When TiSi3C3Sn (space group P3m1) is calculated with DFT (LDA), the calculated band gap is 0.00 eV. We ran HSE06@PBE on GaAl5N6 (space group P31m) ((11-20)-plane biaxial strain: +2%) and found that its calculated smallest direct gap is 4.652 eV. When MnPSe3 (manganese phosphorus triselenide) (space group R-3) (sheared by +1.5% between the [11-20] and [1-100] axes) is calculated with DFT (LDA), the calculated band gap is 0.76 eV. In experiments on unstrained MnPSe3 (R-3), the optical gap is 2.27 eV (at an unstated temperature, by optical absorption). When GeSb2Se4 (space group R-3m) is calculated with DFT (LDA) (remark: doubtful: it includes the strain energy of another functional's geometry), the energy relative to the I-4m2 structure is 99.34 meV/atom. When InGaO3 (space group R32) is calculated with HSE06@PBE, the calculated band gap is 2.87 eV. Experiment gives InGaO3 (β-Ga2O3 type, C2/m) a band gap of 3.3 eV (approximate). We ran optB88-vdW on ZrSeTe (space group P63mc) (cell parameters taken from MoSeTe) and found that its density of states within about 0.2 eV of the Fermi level is 0.912 states/eV per atom. We ran GLLB-SC on kesterite-type MgCu2SnS4 (uniaxial strain ε = +1.5% along [001]) and found that its hole mass (harmonic mean over directions) is 0.448 m_e. When zinc-blende GeC (space group F-43m) (+3.6% uniaxial strain along [111], other dimensions held) is calculated with DFT-r2SCAN, the energy relative to the unstrained cell is 20.84 meV/atom and the uniaxial stress, positive in tension is 15.01 GPa. We ran MACE-MPA-0 (machine-learned potential) on rock-salt YSe (space group Fm-3m) (+2.4% biaxial strain in the (001) plane) and found that its energy relative to the unstrained cell is 15.74 meV/atom and its mean in-plane stress, positive in tension is 4.056 GPa. We ran DFT (LDA) on Al3PAs2 (space group Imm2) and found that its formation energy is -0.51 eV/atom. We ran DFT-r2SCAN on TlCuO (space group P4322) and found that its volume is 20.6 Å³/atom. We ran PBE+U on Sr3BiNiO6 (space group C2/c) and found that its lattice constant a is 9.760 Å, its lattice constant b is 10.13 Å, its lattice constant c is 7.029 Å and its β of the conventional cell is 93.00 °. When chalcopyrite CuGaSe2 (space group I-42d) (at 4 GPa) is calculated with DFT-PBE, the calculated smallest direct gap is 0.293 eV. When CuGaSe2 (chalcopyrite, I-42d) at ambient pressure is measured, the band gap is 1.7 eV (direct). We ran AM05 on a sheet of MnCrS2Br2 (remark: doubtful) and found that its work function is 5.12 eV. When HgSiN2 (space group I-42d) (at 2.5 gigapascals) is calculated with PET-MAD-S 1.6 (machine-learned potential), the volume is 12.0 Å³/atom. When wurtzite GaN (space group P63mc) is calculated with GFN1-xTB (tight binding), the lowest optical phonon at the zone centre (negative if imaginary) is 97.07 cm⁻¹. When SnSi5Ge6 (space group Pmm2) (uniaxial strain ε = -1.5% along [010]) is calculated with DFT (LDA), the energy relative to the unstrained cell is 2.263 meV/atom and the uniaxial stress, positive in tension is -2.265 GPa. We ran MACE-MPA-0 (machine-learned potential) on Sc2Ga2SiO8 (space group C2/m) and found that its shear modulus (Hill average) is 71.57 GPa, its Young's modulus (Hill average) is 184.8 GPa, its Poisson's ratio (Hill average) is 0.291, its longitudinal speed of sound in a polycrystal is 7.656 km/s, its transverse speed of sound in a polycrystal is 4.155 km/s and its elastic Debye temperature is 605.0 K. We ran PET-MAD-S 1.6+D3(BJ) (machine-learned potential) on ZnSe (zinc(II) selenide) (space group P4/nmm) ((001)-plane biaxial strain: -3%) and found that its energy relative to the unstrained cell is 9.329 meV/atom and its mean in-plane stress, positive in tension is -2.391 GPa. We ran HSE03 on CsCu2I3 (space group Cmcm) and found that its calculated band gap is 3.35 eV. When Pb4SnSe5 (space group I4/mmm) (uniaxial strain ε = -1.6% along [001]) is calculated with DFT-PBE, the energy relative to the unstrained cell is 2.953 meV/atom and the uniaxial stress, positive in tension is -2.034 GPa. When GaB2N2P (space group P3m1) is calculated with DFT-r2SCAN, the volume is 9.8 Å³/atom. We ran DFT-PBEsol on GeSiSb2O (space group Cc) (uniaxial strain ε = +1% along [001]) and found that its longest distance from O to its first shell of neighbours is 1.864 Å and its mean transverse strain is 0.025 %. When ordered NiGe0.25Si0.75 (space group R3) (biaxially strained by +1% in the (0001) plane, cell otherwise fixed) is calculated with DFT-PBE, the mean distance to the nearest neighbour is 2.396 Å, the shortest distance from Ni to its first shell of neighbours is 2.376 Å and the longest distance from Ni to its first shell of neighbours is 2.908 Å.